First-principles data

Within PBEsol, CsCl-type LaAg (space group Pm-3m) is found to have a V/N of 26.4 Å³ per atom. In experiments on it, the volume is 26.58 Å³/atom (diffraction).

Within PBE, tetragonal WO3 (space group P4/nmm) ((110) biaxial strain, ε = -2%) is found to have a V/N of 13.7 Å³ per atom. In the lab, unstrained WO3 (P4/nmm) shows a volume of 13.83 Å³/atom (diffraction).

Within PET-OMat-S (machine-learned potential), Sc2PBr2Cl (space group Pmmm) is found to have a V/N of 24.9 Å³ per atom.

Within PBEsol, TaSiC2 (space group P3m1) (pressure: 3 GPa) is found to have a V/N of 12.0 Å³ per atom.

Within r2SCAN, AuSi2N3 (space group Cmc21) ((100) biaxial strain, ε = +2.4%) is found to have a V/N of 11.5 Å³ per atom.

Pb2ZrNbO6 (space group P4/mmm) (-1.2% uniaxial strain along [100]) was studied in PBEsol, where its V/N equals 13.7 Å³ per atom.

L10 FePt was studied in rSCAN, where its V/N equals 13.9 Å³ per atom. Experimentally, FePt (P4/mmm) has a volume of 13.80 Å³/atom (diffraction).

Within MACE-MPA-0 (machine-learned potential), HfZrO4 (space group Pmmn) is found to have a V/N of 11.5 Å³ per atom.

Within rigid-ion Morse (force field), Sr3ZrTi2O9 (space group P4/mmm) is found to have a V/N of 12.9 Å³ per atom.

Within SevenNet-l3i5 (machine-learned potential), CuAu-ordered InGaSb2 is found to have a V/N of 33.1 Å³ per atom.

Ge3Si3P8 (space group Pm) was studied in PBEsol, where its V/N equals 21.0 Å³ per atom.

Within LDA, TiSi2O6 (space group C222) (-0.8% strain applied along the [010] axis) is found to have a V/N of 15.2 Å³ per atom.

Within GFN1-xTB (tight binding), WMoS4 (space group Pm) ((001) biaxial strain, ε = +1.5%) is found to have a V/N of 17.6 Å³ per atom.

Within PBE+D3(BJ), 1T-TaSe2 ((0001) biaxial strain, ε = -2%) is found to have a V/N of 20.4 Å³ per atom. Experiment gives unstrained TaSe2 (P63/mmc) a volume of 21.67 Å³/atom (diffraction).

Within PBEsol, Li2Fe2PAs (space group P4mm) ((110) biaxial strain, ε = +2%) is found to have a V/N of 14.1 Å³ per atom.

Within PET-OMat-S (machine-learned potential), CuRuSeTe (space group R3m) is found to have a V/N of 19.0 Å³ per atom.